formula & symmetry & lab value & functional & result \\
\hline
Al2BiNaO6 & R3, #146 & - & HSE06 & calculated Eg (direct) 2.37 eV \\
Bi2PtTi4 & I4/mcm, #140 & - & r²SCAN & ΔEf -0.48 eV/atom \\
Ba2NBr & R-3m, #166 & - & r2SCAN+rVV10 & density ρ 5.32 g cm⁻³; decomposition energy (negative if stable) -52 meV per atom; cohesive energy (E_coh) 4.18 eV/atom \\
Cs3SrBr5 & C2/c & - & r2SCAN+rVV10 & volume per atom 42.0 Å³ per atom \\
BeMn2B2 & Cmcm, #63 & - & r²SCAN & magnetization M 0.00 Bohr magnetons per atom \\
ScLaGe3 & P63/mmc, #194 & - & r²SCAN & volume per atom 22.3 Å³ per atom \\
Au3Tl2Se2Br & C2/m, #12 & - & r2SCAN+rVV10 & density ρ 8.98 g cm⁻³; cohesive energy (E_coh) 3.15 eV/atom \\
KBa3GeCl3 & Pm-3m & - & HSEsol & volume per atom 33.8 Å³ per atom \\
MnLiAs & P4/nmm, #129 & volume = 18.72 Å³/atom (diffraction) & HSE06 & volume per atom 18.2 Å³ per atom \\
Ag2CsPO4 & I-42m, #121 & - & HSE06 & calculated Eg (direct) 3.84 eV; density ρ 5.70 g cm⁻³ \\
V6O11 & P-1, #2 & - & r2SCANh & calculated band-gap energy 0.32 eV \\
V2CrMg2O6 & C2, #5 & - & r2SCAN+rVV10 & magnetization M 0.18 Bohr magnetons per atom \\
Sr2CdN2 & I4/mmm & - & r²SCAN & density ρ 5.16 g cm⁻³; decomposition energy (negative if stable) 41 meV per atom; cohesive energy (E_coh) 3.39 eV/atom \\
SnZrNa2S4 & C2/c, #15 & - & r²SCAN & calculated band-gap energy 1.27 eV \\
MnCd2O4 & I41/amd, #141 & - & r2SCAN+U & magnetization M 0.43 Bohr magnetons per atom \\
cubic strontium stannate & Pm-3m, #221 & - & HSE06 & ΔEf -2.24 eV/atom \\